Q: What does r²SCAN give for HfTc3O8 in Cm, monoclinic?
A: The mean atomic volume is 11.4 Å^3/atom.

Q: What does r²SCAN give for ScVCoB6 in Pmma?
A: The mean atomic volume is 8.3 Å^3/atom.

Task: estimate the r²SCAN result for Co2Sn2Ge in Pmma, orthorhombic.
Answer: mean atomic volume 18.3 Å^3/atom

Q: What does r²SCAN give for AgZn5C3 in P-1, triclinic?
A: The mean atomic volume is 13.6 Å^3/atom.

Q: What does r2SCAN+rVV10 give for AsF5 (arsenic pentafluoride) in P6_3/mmc, hexagonal?
A: The mean atomic volume is 13.7 Å^3/atom.
In the lab, it shows a volume of 15.42 Å³/atom (diffraction).

Task: estimate the r2SCAN+U result for CrP2O7 in P2_1, monoclinic.
Answer: mean atomic volume 12.4 Å^3/atom

Task: estimate the r2SCAN+U result for Y2NiSiO6 in I4_1/acd, tetragonal.
Answer: mean atomic volume 11.9 Å^3/atom

Task: estimate the r²SCAN result for Lu4O5 in I4/m, tetragonal.
Answer: mean atomic volume 13.5 Å^3/atom